First-principles data

Crystal, Symmetry, System, Functional, Calculated band-gap energy [eV], measured
SrMn3O4, P4/mmm, on the lattice of SrCu3O4, PBEsol+DMFT, 0.00, -
ZnTe, P63mc, -1% biaxial strain in the (0001) plane, GGA-PBEsol, 1.31, unstrained ZnTe (F-43m): band gap 2.26 eV
Hf4InAl, Cmmm, on the lattice of Hf4InSn, r²SCAN, 0.00, -
Hf2TiSe6, C2/m, -, r²SCAN, 0.23, -
Pb2CdSn2S5, R3m, -, r²SCAN, 0.43, -
C18H12F4, P-1, +2% uniaxial strain along [010], LDA, 1.54, -
CrSb2, Pnn2, +2% uniaxial strain along [100], GGA-PBEsol, 0.00, "unstrained CrSb2 (marcasite, Pnnm): band gap 0.07 eV"
Ag4Cl2IBr, Aem2, -, r²SCAN, 1.54, -
Ba3W2O9, R-3m, -, HSE06, 4.16, -
Li4Zn3, R-3m, started as C2/m, rMS-RPBEl, 0.00, -
W3ZrS7Te, P3m1, +1.6% biaxial strain in the (0001) plane, r²SCAN+D3(BJ), 0.00, -
ScAlO3 perovskite, -, -, GGA-PBEsol, 4.63, -